When Co₂Mo₂Si₂Zr₃ [R3̄m] is calculated with r2SCAN, the volume is 16.7 Å³/atom.

When NiS₆Sb₂Sn [Pnnm] is calculated with r2SCAN+rVV10, the volume is 21.5 Å³/atom.

We ran r2SCAN on Nb₃Sb [Pm3̄n] and found that its volume is 18.4 Å³/atom. Measurements on it find a volume of 18.24 Å³/atom (diffraction).

When AuGaHfO₃ [R3̄m] is calculated with r2SCAN, the volume is 14.1 Å³/atom.

When Y2TiO5 [C2/m] (no spin) is calculated with r2SCAN, the volume is 13.0 Å³/atom.

We ran PBEsol on Al₂B₂Cu [P4/mbm] and found that its volume is 10.2 Å³/atom.

We ran r2SCAN on ZnAl2Si2 [P3] and found that its volume is 17.5 Å³/atom.

When ScMn4Ga8 [I4/mmm] is calculated with r2SCAN, the volume is 15.1 Å³/atom.

We ran r2SCAN on SnGe2Si [P-3] and found that its volume is 24.9 Å³/atom.

We ran r2SCAN+rVV10 on ScSbF6 [P21] and found that its volume is 14.9 Å³/atom.

We ran r2SCAN on Al₂MnMo₂Ru₃ [Pn3̄m] and found that its volume is 14.1 Å³/atom.

We ran r2SCAN on HfO₆Ti₂ [P2₁/c] and found that its volume is 11.4 Å³/atom.

We ran r2SCAN on Nb4C3N [P63/mmc] and found that its volume is 11.2 Å³/atom.

We ran r2SCAN+rVV10 on IrO₄Sn [P2/m] and found that its volume is 11.2 Å³/atom.

We ran r2SCAN on orthorhombic NiO₃Y perovskite and found that its volume is 10.5 Å³/atom.

When La₂O₆ZnZr [Cmc2₁] is calculated with r2SCAN+rVV10, the volume is 14.0 Å³/atom.

When HfSb [P2₁3] is calculated with r2SCAN, the volume is 22.1 Å³/atom.

When BeNi₂Si [P2₁] is calculated with r2SCAN, the volume is 10.0 Å³/atom.

When Ga₂O₃Si [Pnma] is calculated with r2SCAN, the volume is 16.1 Å³/atom.

We ran r2SCAN+rVV10 on Bi₂TaTi [Cm] and found that its volume is 22.5 Å³/atom.

We ran r2SCAN on Cu₂PtSi [P2₁/m] and found that its volume is 13.1 Å³/atom.

We ran r2SCAN+U on BiFe₁₁O₁₉Zn [P6₃mc] and found that its volume is 11.0 Å³/atom.

When GaGe [Imm2] is calculated with r2SCAN, the volume is 21.4 Å³/atom.

When AlNiZn₂ [Pm] is calculated with r2SCAN, the volume is 13.3 Å³/atom.

We ran r2SCAN+rVV10 on P₂Se₆Y₂ [P2₁] (ISPIN = 1) and found that its volume is 24.6 Å³/atom.

When AuCrCuO₅ [Cmme] is calculated with r2SCAN+U, the volume is 14.4 Å³/atom.

We ran r2SCAN on AlNb3O6 [P1] and found that its volume is 12.1 Å³/atom.

We ran r2SCAN+rVV10 on CuGaP [P3] and found that its volume is 17.1 Å³/atom.

When MnO₂Ti [I4₁/amd] is calculated with r2SCAN+U, the volume is 10.8 Å³/atom.

When O₄Sc₂Sn [C2/c] is calculated with r2SCAN+rVV10, the volume is 14.3 Å³/atom.

When CoCuGe₂Pd₂ [Pmn2₁] is calculated with r2SCAN, the volume is 13.7 Å³/atom.

We ran r2SCAN+rVV10 on Sc₂SiTe₅ [P2₁/c] (ISPIN = 1) and found that its volume is 31.3 Å³/atom.